| Compound | Symmetry | Case | Theory | Remark | Result | measured |
|---|---|---|---|---|---|---|
| In2Cu5Ir5 | P2/c | 2:2 superlattice | MACE-MPA-0 (machine-learned potential) | - | volume 14.8 Å³ per atom | - |
| CoVSe3 | P21/m | - | LAK | - | density of states within about 0.4 eV of the Fermi level 0.506 states/eV per atom | - |
| L12 PtNi3 | Pm-3m | - | PBEsol | - | energy of formation -0.07 eV per atom | - |
| hexagonal dichromium nitride | - | - | r2SCAN | - | energy of formation -0.25 eV per atom | formation enthalpy -114.2 kJ/mol (hexagonal, 298 K) |
| Ti4CrWAl2Ga2 | Pm | 4:4 superlattice | r2SCAN | doubtful: differences from other cells or methods may come from unequal k-meshes, smearings or other settings | net moment 0.29 μB per atom | - |
| CsBiS2 | R3m | - | HSE06 | - | volume 30.6 Å³ per atom | - |
| GaP | P42/mnm | - | r2SCAN | - | volume 21.4 Å³ per atom | GaP (F-43m): volume 20.24 Å³/atom (diffraction) |
| AuIn | P63/mmc | - | r2SCAN+D3(BJ)-ATM | - | volume 22.1 Å³ per atom | - |
| Y6ZnCdN2 | P4/mmm | 1:1 superlattice | PBEsol | - | energy of formation -0.81 eV per atom | - |
| Mn4Al2InGa | P4/mmm | 2:2 superlattice | PBEsol | - | density of states within about 0.4 eV of the Fermi level 0.581 states/eV per atom; spin polarisation near the Fermi level -38.76 %; largest spin moment on one atom 2.576 μB; magnetocrystalline anisotropy (positive for an easy axis) 0.175 meV/atom; magnetocrystalline anisotropy per volume (positive for an easy axis) 2.055 MJ/m³; orbital moment of the most magnetic element 0.024 μB | - |
| Fe6ScAlN | P4/mmm | 2:2 superlattice | PBEsol | - | net moment 0.97 μB per atom | - |
| IrIn4 | Fmmm | - | HSE06 | - | calculated band gap 0.00 eV | - |
| Cu2SnSb | P-6m2 | - | r2SCAN | - | energy of formation 0.01 eV per atom | - |
| TiNiPt2AlGa | Pmm2 | 2:2 superlattice | r2SCAN+rVV10 | doubtful: it includes the strain energy of another functional's geometry | energy of formation -0.70 eV per atom | - |
| NaRhSe2 | R-3m | - | PET-OMat-S (machine-learned potential) | - | energy of formation -0.68 eV per atom | - |
| NbPtSi | Pnma | - | TM | doubtful: it includes the strain energy of another functional's geometry | energy of formation -0.90 eV per atom | - |